First-principles data

Experimentally, CdGeP2 (I-42d) has a volume of 22.15 Å³/atom (diffraction). When chalcopyrite cadmium germanium diphosphide is calculated with r2SCAN, the volume per atom is 22 Å^3/atom.

We ran HSE06 on Mg4Zn5V6O24 (I-4, No. 82) and found that its volume per atom is 11 Å^3/atom.

When NaBaHgBi (F-43m, No. 216) is calculated with r²SCAN+rVV10, the volume per atom is 33 Å^3/atom.

When HNO3 (Cm, No. 8) is calculated with r²SCAN+rVV10, the volume per atom is 10 Å^3/atom.

When ZnGa12As2Te13 (Cm) is calculated with r²SCAN+rVV10, the volume per atom is 29 Å^3/atom.

When Mn2Al3 (P4_132, No. 213) is calculated with r2SCAN, the volume per atom is 14 Å^3/atom.

When Ag2Zn2GeSiTe6 (P1, No. 1) is calculated with r2SCAN, the volume per atom is 30 Å^3/atom.

We ran r2SCAN on lithium niobate-type zinc metagermanate and found that its volume per atom is 9 Å^3/atom.

When YCo2B2 (I4/mmm) is measured, the volume is 11.84 Å³/atom (diffraction). When YCo2B2 (I4/mmm, No. 139) is calculated with r2SCAN, the volume per atom is 12 Å^3/atom.

We ran r2SCAN on cubic perovskite PbMoO3 and found that its volume per atom is 13 Å^3/atom.

When CdIn2SnP4 (I-4, No. 82) is calculated with r2SCAN, the volume per atom is 26 Å^3/atom.

When CuAlOTe (P4/nmm) is calculated with r²SCAN+rVV10, the volume per atom is 16 Å^3/atom.

Experimentally, ScAlCO (R-3m) has a volume of 11.55 Å³/atom (293 K, diffraction). We ran r²SCAN+rVV10 on ScAlCO (P3m1, No. 156) and found that its volume per atom is 12 Å^3/atom.

We ran r2SCAN on MgNi (Fd-3m, No. 227) and found that its volume per atom is 15 Å^3/atom.

We ran r2SCAN on FeNiPd2 (P4/mmm, No. 123) and found that its volume per atom is 13 Å^3/atom.

When NaTiO2 (P6_3/mmc, No. 194) is calculated with r2SCAN, the volume per atom is 11 Å^3/atom.